Calculated properties

Compound	Space group	Theory	Volume [Å^3/atom]	experiment
C₁₄H₂₀N₂NiO₈S₂	P1̄	r2SCAN+rVV10	9	volume = 9.72 Å³/atom (296 K, diffraction)
K₂NaZnB₅O₁₀	C2/c	r²SCAN	13	-
Hg₄CdF₁₂	I4/mmm	r²SCAN	18	-
TlHgNpBr6	P312	r2SCAN+rVV10	34	-
KVO2Cl	P21/m	r2SCAN+U	21	-
HfTi₃P	Pnma	r²SCAN	17	-
Li2CaNpBr8	P-1	r2SCAN+rVV10	31	-
Ti₄CoNi	P4/mmm	r²SCAN	14	-
Nb6Cr7	R-3m	r²SCAN	15	-
ScZnAl₂	Cmcm	r²SCAN	17	-
CoFeTi₄S₈	P1̄	r²SCAN	17	-
CsPtUO₆	Imma	r²SCAN	17	-
La2Ru2GeSi	P4mm	r²SCAN	22	-
Cs2MgPuBr6	Fm-3m	r2SCAN+rVV10	35	-
CaCo₄Zn₈	I4/mmm	r²SCAN	14	-
Li₂HfTiPt₂Ga₂	P4̄m2	r²SCAN	15	-